orthorhombic Fe2AlB2 in Cmmm, uud state by DFT-PBEsol => net magnetization 0.21 μB per atom; vs experimental value: Fe2AlB2 (orthorhombic Fe2AlB2 type, Cmmm): saturation moment per atom = 0.5 μB (powder, SQUID magnetometry)
rhombohedral LiScHf2O6 in R3 by N12-SX => computed VBM–CBM gap 6.53 eV